First-principles data

NpNa5O6 in C2/m, #12; GGA-PBEsol; lattice constant a: 5.800 Å; lattice constant b: 9.959 Å; lattice constant c: 5.730 Å [measured: a = 5.829, b = 9.996, c = 5.758 Å (298 K, powder X-ray diffraction, on the paper's own axes)]
ScIn2AlN4 in R-3m; GGA-PBEsol; lattice constant a: 3.167 Å; lattice constant c: 30.91 Å
In4CdP4S in R3m, #160, Al at the In position (AlIn) (site 4 of 4), 1 in every 16 substituted; r²SCAN; lattice constant a: 4.155 Å; lattice constant c: 51.00 Å; mean distance from the doped site to its 4 nearest neighbours: 2.410 Å; change in volume per atom: -1.186 %
ZrMg6O8 in Fm-3m, #225, S at the O position (SO) (5-fold site), 1 in every 32 substituted; HSE; lattice constant a: 8.638 Å; mean distance from the doped site to its 5 nearest neighbours: 2.427 Å; change in volume per atom: 2.285 %